Compound  Space group  Case  Theory  Remark  Atomic volume [Å3/atom]  observed
ordered Sn$_{0.1}$Si$_{0.4}$Ge$_{0.5}$  R3m  +2% (0001) biaxial strain  PBEsol  -  23  -
intermetallic NaLaAg$_{2}$Zn$_{2}$  Cm  -1.6% strain applied along the [010] axis  PET-MAD-S 1.6 (machine-learned potential)  -  22  -
intermetallic Au$_{9}$Ag$_{2}$CuIn$_{3}$  P3m1  under 4 GPa  PBE  -  20  -
W3MoO12  I4mm  at 6 GPa  PBEsol  -  13  -
K$_{2}$Ge$_{2}$Se$_{5}$  P2$_{1}$/m  -  PET-OMat-S (machine-learned potential)  doubtful  35  volume 32.08 Å³/atom (diffraction)
GaB$_{3}$N$_{2}$As$_{2}$  Pmm2  under 2 GPa  rVV10  -  14  -
TaSbO$_{5}$  I4mm  -  MACE-MPA-0 (machine-learned potential)  -  19  -
Ca2ZrTiO6  Fm-3m  -  vdW-DF  -  13  -
ordered Ga$_{0.5}$Al$_{0.5}$N  P3m1  -  PW91  -  11  -
MgSnN$_{2}$ (magnesium tin nitride)  P3m1  -  PBE+D3(BJ)  -  14  -
LuPtNiSi2  I4mm  -  revPBE  -  16  -
ordered Sn$_{0.5}$Si$_{0.5}$O$_{2}$  F-43m  -  MACE-MPA-0+D3(BJ) (machine-learned potential)  -  23  -
ordered Ta$_{0.75}$Nb$_{0.25}$C  P2/m  -  PBE  -  11  -
lead iron niobium oxide (Pb$_{2}$FeNbO$_{6}$)  Pmm2  AFM, alternating (001) planes  PBEsol  -  13  -
double perovskite dicesium sodium yttrium hexachloride  -  -  r2SCAN  -  31  volume 30.97 Å³/atom (diffraction)
ordered Hf$_{0.5}$Ti$_{0.5}$SeTe  P3m1  -1.5% (0001) biaxial strain  PBE+D3(BJ)  -  24  -
aluminum gallium arsenide (Al$_{2}$GaAs$_{3}$)  I-4m2  +1% (110) biaxial strain  GFN1-xTB (tight binding)  -  23  -
La2FeCoO6  P-1  +1.5% uniaxial strain along [100]  PBEsol  -  11  -
Pb2TiBiO6  Fm-3m  at 4 GPa  PBEsol  -  14  -
GaAl2P2As  Imm2  -  revPBE  -  22  -
intermetallic PdPt$_{3}$  Fm-3m  -  PBEsol  -  15  -
HfSn3S8  R-3m  -  MACE-MPA-0 (machine-learned potential)  -  24  -
Sc$_{2}$PCl  Fmmm  -  LDA  -  19  -
InAl3As4  R3m  -  GFN1-xTB (tight binding)  -  23  -